DFT results

## lutetium aluminum tantalum oxide LuAlTa2O8 [P2/m, no. 10]
hybrid DFT (HSE06) results
calculated Eg^dir: 3.950 eV

## MgZnSi2As4 [I-4]
DFT-PBEsol results
remark: without LO-TO splitting
highest phonon wavenumber at q = 0 (without LO–TO splitting): 386 1/cm

## chalcopyrite CuBSe2
DFT-PBEsol results
remark: without LO-TO splitting
highest phonon wavenumber at q = 0 (without LO–TO splitting): 583 1/cm

## c-boron phosphide, -1% uniaxial strain along [110]
BLYP results
calculated VBM–CBM gap: 1.46 eV
experiment: unstrained BP (F-43m): band gap = 2.0 eV (300 K)

## In4AlAs3Sb2 [Imm2]
PET-OMat-S (machine-learned potential) results
arithmetic mean of the Voigt and Reuss shear moduli: 23.76 GPa
VRH-averaged elastic modulus E: 60.76 GPa
isotropic Poisson ratio (VRH): 0.279
empirical-model Hv: 3.588 GPa
speed of sound (longitudinal, polycrystalline): 3.888 km s⁻¹
polycrystalline transverse sound velocity: 2.154 km s⁻¹

## Ga3BP4 [P-4m2, no. 115], +1.5% biaxial strain in the (001) plane
rSCAN results
calculated Eg^dir: 0.918 eV

## Nb4AlSiC2 [P-6m2, no. 187]
DFT (r2SCAN) results
calculated density: 6.569 g/cm3
mean distance to the closest neighbouring atom: 2.335 angstrom
lattice constant a: 3.164 angstrom
cell length c: 13.14 angstrom
mean Nb-site bond distance (CN = 3): 2.197 angstrom

## scheelite calcium tungstate
DFT (r2SCAN) results
remark: doubtful: two programs disagree under PBEsol
average distance between W and its 4 nearest neighbours: 1.799 angstrom

## Ruddlesden-Popper barium orthostannate [I4/mmm, no. 139], +3% shear strain between [001] and [100]
MS1 results
strain energy per atom: 2.211 meV atom⁻¹
τ: 1.397 GPa

## GeSi7C2 [R3m, no. 160], -2% biaxial strain in the (0001) plane
GFN1-xTB (tight binding) results
calculated VBM–CBM gap: 0.00 eV

## Ba6ZrSe2S6 [Fm-3m, no. 225]
DFT-PBEsol results
static dielectric constant ε0: 14.8

## gold strontium arsenide Au4SrAs2 [R-3m, no. 166]
DFT-PBEsol results
remark: without LO-TO splitting
highest phonon wavenumber at q = 0 (without LO–TO splitting): 149 1/cm